Calculated properties

Ba2SrHf3O9 [Cmmm], Cl substituting for O (site 4 of 4), 1 in 18 / r2SCAN / calculated widest gap near the Fermi level: 3.923 eV / calculated gap between filled and empty levels: 0.000 eV
rhombohedral ZrNCl (zirconium nitride chloride) [R-3m, rhombohedral] / PBE+D3(BJ) / calculated widest gap near the Fermi level: 1.763 eV / calculated gap between filled and empty levels: 1.763 eV; vs measured: band gap 3.0 eV
rhombohedral GaS (gallium(II) sulfide) [R-3m, rhombohedral], (0001) biaxial strain, ε∥ = +2.4% / r²SCAN+D3(BJ) / calculated widest gap near the Fermi level: 1.271 eV / calculated gap between filled and empty levels: 1.271 eV; vs measured: GaS (3-layer polytype, R-3m): band gap 2.55 eV (film, room-temperature photoluminescence)
trigonal Sc3AlIn2N6 [P31m, trigonal], neutral interstitial N, 36-atom host supercell / HSE06 / calculated widest gap near the Fermi level: 1.565 eV / calculated gap between filled and empty levels: 1.565 eV / net spin moment of the cell: 1 μB / largest spin moment on one atom: 0.225 μB
hexagonal SnC (tin carbide) [P6_3mc, hexagonal], neutral missing Sn atom (site 1 of 2), 32-atom host supercell / LDA / calculated widest gap near the Fermi level: 0.427 eV / calculated gap between filled and empty levels: 0.000 eV
rutile titania, neutral missing Ti atom, 24-atom host supercell / PBEsol / calculated widest gap near the Fermi level: 1.683 eV / calculated gap between filled and empty levels: 0.061 eV; vs measured: undoped TiO2 (rutile, P42/mnm): band gap 3.05 eV (298 K)
Ta2O5 [Pmmn], N substituting for O (site 3 of 3), 5% N / HSE06@PBE (remark: doubtful) / calculated widest gap near the Fermi level: 2.430 eV; vs measured: undoped Ta2O5 (Amm2): band gap 4.0 eV (powder, diffuse reflectance)
2H-WS2 [P63/mmc], Br substituting for S, 1 in 16 / optB88-vdW / calculated widest gap near the Fermi level: 0.657 eV / calculated gap between filled and empty levels: 0.000 eV; vs measured: undoped WS2 (2H, P63/mmc): band gap 1.35 eV
monoclinic Na3Cu5O4 [Cm, monoclinic], neutral Cu-on-Na antisite (10-fold site), 24-atom host supercell / PBE0 / calculated widest gap near the Fermi level: 2.794 eV / calculated gap between filled and empty levels: 2.794 eV
HfZrO4 [I41/a] / HSE06@PBE / calculated widest gap near the Fermi level: 6.297 eV / calculated gap between filled and empty levels: 6.297 eV
BiSb3O4Br4, Si-on-Sb substitution (site 2 of 2) in a sheet, 1/6 substitution / PBEsol / calculated widest gap near the Fermi level: 1.611 eV / calculated gap between filled and empty levels: 0.000 eV
monoclinic ordered Ga0.5Al0.5N [Cm, monoclinic], -3.6% equibiaxial strain in (100) ∥ hexagonal {0001} / HSE06 / calculated widest gap near the Fermi level: 4.287 eV / calculated gap between filled and empty levels: 4.287 eV